First-principles data

[DFT-r2SCAN] tetragonal Rb2NiBr5 [#107], in the Cs2NiBr5 lattice: lowest zone-centre optic mode frequency (negative when imaginary) = 24.04 cm⁻¹
[DFT-HSE06] MgCdSTe [P3m1], +0.5% uniaxial strain along [0001]: average Poisson strain = -0.152 %
[SevenNet-0 (machine-learned potential)] trigonal YMn2O6 [#162] (remark: without LO-TO splitting): highest-frequency Γ mode without LO–TO splitting = 660 cm⁻¹
[optPBE-vdW] triclinic TeOF2 [#1] (remark: without LO-TO splitting): highest-frequency Γ mode without LO–TO splitting = 721 cm⁻¹
[PET-OMAD-S (machine-learned potential)] tetragonal WRu3Cu2 [#123]: Voigt–Reuss–Hill shear modulus = 87.84 GPa, VRH-averaged elastic modulus E = 235.0 GPa, elastic constant C11 = 359.0 GPa, elastic constant C12 = 184.6 GPa, elastic constant C13 = 209.1 GPa, elastic constant C33 = 264.3 GPa
[DFT-HSE06] tetragonal ordered Ag2AuTa0.5Nb0.5S4 [#115] (remark: doubtful: it includes the strain energy of another functional's geometry): mixing energy relative to Ag6TaNbS8 and Au6TaNbS8 in the P-4m2 structure = -2.982 meV per atom
[SevenNet-l3i5 (machine-learned potential)] monoclinic Ba3Hf3Sb5P [#8]: formation enthalpy = -0.82 eV atom⁻¹
[DFT-PBEsol] TaNbAu2 [P4/mmm]: (ρλ)_c = 13.08 10⁻¹⁶ Ω m², isotropic Poisson ratio (VRH) = 0.339, polycrystalline longitudinal sound velocity = 4.358 km s⁻¹, speed of sound (shear waves, polycrystal) = 2.152 km s⁻¹, Debye temperature from elastic constants = 279.9 K
[DFT-HSE06] HgZnCdSe3 [Cc], +1% uniaxial strain along [010] (remark: without LO-TO splitting): highest-frequency Γ mode without LO–TO splitting = 202 cm⁻¹
[WC] LaNbO4 [I41/a]: calculated minimum direct band gap = 4.232 eV [measured: LaNbO4 (monoclinic fergusonite, C2/c): band gap = 4.35 eV (powder, UV-vis diffuse reflectance)]
[DFT-HSE06] Si2CGe [P-4m2], at 10 GPa: calculated band gap E_g = 0.00 eV
[DFT-PBEsol] Ca3Sr3As4P2 [P-62m]: bulk modulus = 48 GPa
[MGGAC] tetragonal MgAg2SnTe4 [#82], uniaxial strain ε = -2.4% along [100]: calculated minimum direct band gap = 1.377 eV
[DFT-PBEsol] cubic PdTl2F6 [#225] (remark: doubtful: two programs disagree under PBEsol): static k value = 16.1
[AK13] rhombohedral PbB2SnO6 [#148]: average electron effective mass = 0.64 m0
[DFT-PBEsol] orthorhombic BaSrCdAs2 [#36]: average electron effective mass = 0.11 m0
[DFT (LDA)] monoclinic InZn2 [#12] (remark: without LO-TO splitting): highest-frequency Γ mode without LO–TO splitting = 145 cm⁻¹
[r2SCAN+D3(BJ)+SOC] monoclinic Nb2CSe2 [#12]: density of states within about 0.4 eV of the Fermi energy = 0.234 states/eV per atom
[HSEsol] Ti3Pt2Si [P4/mmm], on the lattice of Ti3Pt2Ga: lowest zone-centre optic mode frequency (negative when imaginary) = 62.46 cm⁻¹
[DFT-r2SCAN] monoclinic CsRbThSrS4 [#10]: lowest zone-centre optic mode frequency (negative when imaginary) = 49.26 cm⁻¹
[HSE03] orthorhombic Ag4Zn2Al [#65]: mean atomic volume = 17.6 Å3/atom
[DFT (LDA)] Cs2SN2 [R-3m]: bulk modulus = 23 GPa
[OFR2] rhombohedral CdMn2SnO6 [#146] (remark: doubtful: it includes the strain energy of another functional's geometry): formation enthalpy = -1.64 eV atom⁻¹
[MS1] tetragonal CaIrPtSi2 [#119]: calculated band gap E_g = 0.00 eV
[DFT-r2SCAN] tetragonal Ti2NbMg [#123], in the Ti2NbIn lattice: ρ_0λ within the basal plane = 8.923 10⁻¹⁶ Ω m², (ρλ)_c = 11.57 10⁻¹⁶ Ω m²
[DFT-r2SCAN] tetragonal Rb2KNbO4 [#121] (remark: without LO-TO splitting): highest-frequency Γ mode without LO–TO splitting = 809 cm⁻¹
[PBEsol+D3(BJ)] cubic ordered Mg0.75Zn0.25Se [#215]: calculated minimum direct band gap = 2.049 eV
[DFT-PBEsol] cubic TiIrCoAl [#216], at a pressure of 12 GPa: mean atomic volume = 12.5 Å3/atom
[DFT-HSE06] rhombohedral ordered Mg0.5Zn0.5O [#160], at a pressure of 2.5 GPa: calculated band gap E_g = 3.45 eV [measured: Mg0.5Zn0.5O (alloy): band gap = 4.5 eV (film, metastable solid solution)]
[r2SCAN+rVV10] ZrTi2Pd [P4/mmm]: formation enthalpy = -0.29 eV atom⁻¹
[LDA+U] fluorite TiO2 [Fm-3m] (remark: without LO-TO splitting): highest-frequency Γ mode without LO–TO splitting = 595 cm⁻¹ [measured: TiO2 (rutile, P42/mnm): highest zone-centre phonon = 826 cm⁻¹ (Raman-active B2g mode)]
[DFT-r2SCAN] tetragonal Pd2AuZn3 [#123], +0.5% biaxial strain parallel to (001): lowest zone-centre optic mode frequency (negative when imaginary) = 59.50 cm⁻¹